Task: estimate the PW91 result for InCu3O2 (R-3m) (+2.4% biaxial strain in the (0001) plane) (remark: without LO-TO splitting).
Answer: highest zone-center phonon 600 cm⁻¹

Task: estimate the GGA-PBE result for cubic Nb3Sn (Pm-3m) (remark: doubtful: the k-mesh, or the interpolation on it, may be too coarse).
Answer: density of states within about 0.2 eV of the Fermi level 1.044 states/eV per atom and mean Fermi velocity 2.953 10⁵ m/s

Task: estimate the DFT-LDA result for tetragonal TaWSe8 (P422).
Answer: formation energy -0.39 eV per atom

Task: estimate the GGA-PBE result for WC-type NbN.
Answer: lowest optical phonon at the zone centre (negative if imaginary) 505.0 cm⁻¹

Q: What does RPBE give for trigonal Sn3MoSe4Te4 (P3m1)?
A: The density of states within about 0.4 eV of the Fermi level is 0.494 states/eV per atom.

Q: What does GGA-PBE give for tetragonal Hf2ZrSiO8 (P-4m2)?
A: The density is 7.691 g/cm³, the mean distance to the nearest neighbour is 1.986 Å, the lattice constant a is 3.492 Å, the lattice constant c is 10.70 Å and the mean distance from the Si site to its 4 nearest neighbours is 1.915 Å.

Q: What does HSE03 give for Ba2ZrTiO6 (P4/mmm) (at 16 GPa)?
A: The calculated band gap is 3.77 eV.
As measured, Ba2ZrTiO6 (alloy, Pm-3m) at ambient pressure has a band gap of 3.3 eV (diffuse reflectance).

Q: What does MACE-MPA-0 (machine-learned potential) give for monoclinic NaLiAl2O4 (Pc) (+2% biaxial strain parallel to (100))?
A: The volume is 12.2 Å³ per atom.

Task: estimate the MS2 result for cubic TlPbI3 (Pm-3m) (under an applied pressure of 2 GPa).
Answer: volume 44.2 Å³ per atom
In the lab, TlPbI3 (Cmcm) at ambient pressure shows a volume of 40.81 Å³/atom (diffraction).

Task: estimate the GGA-PBEsol result for monoclinic LaVMo2 (P2/m).
Answer: formation energy 0.46 eV per atom

Q: What does PBE+D3(BJ) give for trigonal HfPtS2Se2 (P3m1) ([1-100] axis strained uniaxially by +1%)?
A: The volume is 21.8 Å³ per atom.

Q: What does GGA-PBE give for Cu3TeS3Cl (R3m) (-2.4% biaxial strain in the (10-10) plane)?
A: The energy relative to the unstrained cell is 7.389 meV/atom and the mean in-plane stress, positive in tension is -2.316 GPa.

Task: estimate the GGA-PBE result for AlB2N3 (Cm) (+2% uniaxial strain along [001], other dimensions held) (remark: without LO-TO splitting).
Answer: highest zone-center phonon 1246 cm⁻¹

Task: estimate the r²SCAN result for orthorhombic GeSi5 (Amm2).
Answer: formation energy 0.02 eV per atom

Q: What does GGA-PBE give for rhombohedral PtRhCo2 (R-3m)?
A: The magnetic moment is 1.17 μB per atom.

Q: What does GGA-PBEsol give for Pt3NiAl4 (R3) (+1% uniaxial strain along [1-100]) (remark: doubtful)?
A: The density of states within about 0.2 eV of the Fermi level is 0.193 states/eV per atom.